We ran WC on ZnCdTe2 (P-4m2) (remark: doubtful: it includes the strain energy of another functional's geometry) and found that its energy of mixing from CdTe and ZnTe in the F-43m structure is 10.73 meV/atom.

We ran LDA on Sn2SiGe3 (P3m1, trigonal) and found that its density of states within about 0.4 eV of the Fermi level is 0.094 states/eV per atom.

We ran r2SCAN+rVV10 on a (100) slab of PbSnS2 (C2/m, monoclinic) (20.6 Å film) (remark: doubtful: it includes the strain energy of another functional's geometry) and found that its surface energy is 0.4 J/m2.

When a (110) slab of zinc-blende AlAs (F-43m, cubic) (6.0 Å film) is calculated with r²SCAN, the electron affinity is 5.0 eV. As measured, AlAs (F-43m) has an electron affinity of 3.5 eV (300 K).

When the (010) surface of TiNiS2 (Imm2) (16.9 Å film) is calculated with PBEsol, the density of states within about 0.2 eV of the Fermi level is 0.503 states/eV per atom.

We ran PBEsol on a neutral silicon vacancy defect (site 3 of 3) in SnGe2Si3N8 (Pm, monoclinic) (28-atom cell) and found that its mean outward shift of the defect site's first shell of neighbours is 0.003 Å and its largest shift of a host atom is 0.312 Å.

We ran PBEsol on a neutral Ga-on-Sb antisite in Ga4SbAs3 (P-43m) (32-atom cell) (remark: doubtful: the moment doesn't fit the electron count, so bands are partly filled on this k-mesh) and found that its net spin moment of the cell is 0.888 μB and its largest spin moment on one atom is 0.088 μB.

We ran PBE on a neutral germanium vacancy defect in alpha-quartz GeO2 (27-atom cell) and found that its net spin moment of the cell is 4 μB and its largest spin moment on one atom is 0.828 μB.

We ran LAK on a neutral titanium vacancy defect in ZrTiO4 (I-4m2, tetragonal) (30-atom cell) (remark: doubtful) and found that its theoretical widest gap near the Fermi level is 1.728 eV. Measurements on undoped ZrTiO4 (alloy, Pbcn) find a band gap of 3.65 eV (diffuse reflectance at room temperature).

When a tin substitutional on antimony in SbSI (Pnma, orthorhombic) (1 in 8) is calculated with PBE+D3(BJ), the theoretical widest gap near the Fermi level is 1.235 eV and the theoretical gap between filled and empty levels is 0.000 eV. In the lab, undoped SbSI (Pnma) shows a band gap of 1.9 eV (powder, room-temperature diffuse reflectance).

When a (100) slab of Ni3Sn (Pmmn, orthorhombic) (4.3 Å film) is calculated with r²SCAN, the density of states within about 0.2 eV of the Fermi level is 1.495 states/eV per atom.

We ran LDA on a (111) slab of Si-I (12.6 Å film, hydrogen-capped) and found that its electron affinity is 4.0 eV.

We ran GW (G0W0 from PBEsol) on CdI2-type MgI2 and found that its theoretical band gap is 5.2 eV.

We ran LDA on a (11-20) slab of MgNiO2 (R-3m, rhombohedral) (6.0 Å film) (remark: doubtful: it includes the strain energy of another functional's geometry) and found that its surface energy is 2.3 J/m2.

When a sulfur substitutional on arsenic (next to 1 B) in AlBAs2 (R3m, rhombohedral) (1 in 14) is calculated with LDA, the lattice constant a is 3.606 Å, the lattice constant c is 18.52 Å, the mean distance from the doped site to its nearest neighbour is 1.986 Å and the change in volume per atom is -1.949 %.

When the (100) surface of B2AlN3 (I-4m2) (8.2 Å film) is calculated with SCAN, the ionization energy is 5.7 eV.

We ran PBE on an antimony substitutional on arsenic in Cu3AsSe4 (I-42m, tetragonal) (1 in 4) (remark: doubtful: it includes the strain energy of another functional's geometry) and found that its substitution energy is -0.3 eV.

We ran SevenNet-0 (machine-learned potential) on Bi2VSbO8 (P-1, triclinic) and found that its shear modulus (Hill average) is 53.11 GPa, its Young's modulus (Hill average) is 135.7 GPa, its highest zone-centre vibration of the computed cell is 725.2 cm⁻¹, its Poisson's ratio (Hill average) is 0.278, its longitudinal speed of sound in a polycrystal is 4.825 km/s and its transverse speed of sound in a polycrystal is 2.677 km/s.

We ran PET-OMat-S (machine-learned potential) on In substituting for Al (next to 12 Al) in ZnAl2 (P-3m1) (1 in 16) and found that its substitution energy is 0.8 eV.

When 3R-MoTe2 (R3m) is calculated with LDA, the theoretical band gap is 0.9 eV. In experiments on MoTe2 (2H), the band gap is 1.0 eV (bulk, approximate value).

We ran SevenNet-l3i5 (machine-learned potential) on an arsenic substitutional on sulfur in 2H-ZnS (1 in 18) and found that its substitution energy is 1.9 eV.

We ran PBE on TaNbSe8 (P422, tetragonal) and found that its energy of formation is -0.5 eV/atom.

We ran MACE-MPA-0 (machine-learned potential) on Ta3NbP4 (C2, monoclinic) and found that its transverse speed of sound in a polycrystal is 3.530 km/s and its elastic Debye temperature is 468.1 K.

When Cd substituting for Ga in YScGaN3 (P3m1) (1 in 4) is calculated with HSE06 (remark: doubtful), the net spin moment of the cell is 0.491 μB and the largest spin moment on one atom is 0.057 μB.